Computed values

compound	symmetry	system	observed	functional	remark	result
Mg₃BiO₅	#194	-	-	r2SCAN+rVV10	-	enthalpy of formation -2.20 eV per atom
Os₂Na₃Sb₅	#7	-	-	DFT-r2SCAN	-	ρ_calc 7.52 g/cc; decomposition energy ΔEd (compound minus competing phases) 91 meV/atom; energy of cohesion 3.42 eV per atom
FeWTa₄	#123	-	-	DFT-r2SCAN	-	ρ_calc 16.19 g/cc; energy of cohesion 7.46 eV per atom; density of states at the Fermi level 0.661 per eV per atom
SnFe₃	#221	-	-	DFT-r2SCAN	-	shear modulus G 67 GPa; modulus of elasticity in tension 174 GPa
Pt₇Ni₂	#162	-	-	PBEsol+DMFT at 600 K with a fixed double counting	-	magnetic-ion character at the poorer band edge in DMFT, set to 0 if gapless or if a wide band determines the gap 0.00 %
Ni2Ga2O5	Pmma	-	-	r2SCAN+U	-	computed bandgap energy 2.00 eV
ZrYAsS₅	#14	-	-	r2SCAN+rVV10	-	ρ_calc 4.08 g/cc; decomposition energy ΔEd (compound minus competing phases) 92 meV/atom; energy of cohesion 5.01 eV per atom
ZnTc₂Si₃	#129	-	-	DFT-r2SCAN	-	volume per atom 13.2 Å^3/atom
AlVO₅B	#9	-	-	r2SCAN+U	-	computed minimum direct band gap 1.04 eV
VMg₃O₄	#194	-	-	DFT-r2SCAN	-	maximum atomic magnetic moment μ_max 2.05 μ_B; saturation magnetisation μ_0M_s 0.00 T; E(lowest non-FM order) − E(FM) -491 meV per magnetic atom
HfScLaCaO₆	#4	-	-	the RPA on the bulk modulus (on r2SCAN's orbitals)	-	RPA bulk modulus 169 GPa
Ni2TiRuCl12	P312	-	-	r2SCAN+U+rVV10	the magnetic order is undecided	maximum atomic magnetic moment μ_max 1.66 μ_B; saturation magnetisation μ_0M_s 0.06 T; E(lowest non-FM order) − E(FM) -13 meV per magnetic atom
BiCoGaO₆	#62	-	-	r2SCAN+U+rVV10	-	enthalpy of formation -1.27 eV per atom
FeCoLi₄S₄	#1	-	-	DFT-r2SCAN	-	enthalpy of formation -1.04 eV per atom
Cd₂AuRh₃Y₂	#115	(100) face	-	r2SCAN+rVV10	-	specific surface energy 1.44 J/m^2
Fe₅Cu₂Ag₂NaSe₁₀	#16	-	-	DFT-r2SCAN	-	total magnetic moment per atom 0.00 μB per atom
Ge₃SiTe₅	#156	-	-	r2SCAN+rVV10	-	total magnetic moment per atom 0.00 μB per atom
LaCu3AlTc3O12	P2/c	-	-	r2SCAN+U	-	ρ_calc 6.71 g/cc; decomposition energy ΔEd (compound minus competing phases) 4 meV/atom
La6NbNi	P4/nmm	-	-	DFT-r2SCAN	-	maximum atomic magnetic moment μ_max 0.12 μ_B; saturation magnetisation μ_0M_s 0.01 T; absolute spin polarisation at the Fermi level 4 %; E(lowest non-FM order) − E(FM) 62 meV per magnetic atom
GaInPb₂Te₅	#36	-	-	r2SCAN+rVV10	-	volume per atom 35.5 Å^3/atom
güggenite (MgCu₂O₃)	-	-	-	r2SCAN+U	-	E(lowest collinear) − E(spin spiral) 0.0 meV per magnetic atom; spin-spiral rotation angle per unit length 0 ° per nm; canting angle from collinear alignment of the spin spiral's closest spins that rotate relative to each other 0.00 degrees; proportion of the spin-twist energy penalty cancelled by competing interactions 0.00 %
FeIn2Te4	Cm	-	-	DFT-HSE06	-	computed bandgap energy 1.30 eV
alpha-PbO2-type silica	-	-	SiO2 (P3121): formation enthalpy -910.9 kJ/mol (298 K, Kubaschewski thermochemical tables)	DFT-r2SCAN	-	enthalpy of formation -2.82 eV per atom
CaCd7Al4As4S8	R3m	gap: HSE06, wavelength: 589, thickness: 500	-	r2SCAN+rVV10 with independent particles and HSE06's gap	-	spread in the absorption edge across light polarizations 0.36 eV; absorption coefficient at 589 nm 0.36 per μm; theoretical maximum solar cell efficiency for a film 500 nm thick 16.8 %; ε∞ (IPA) 6.09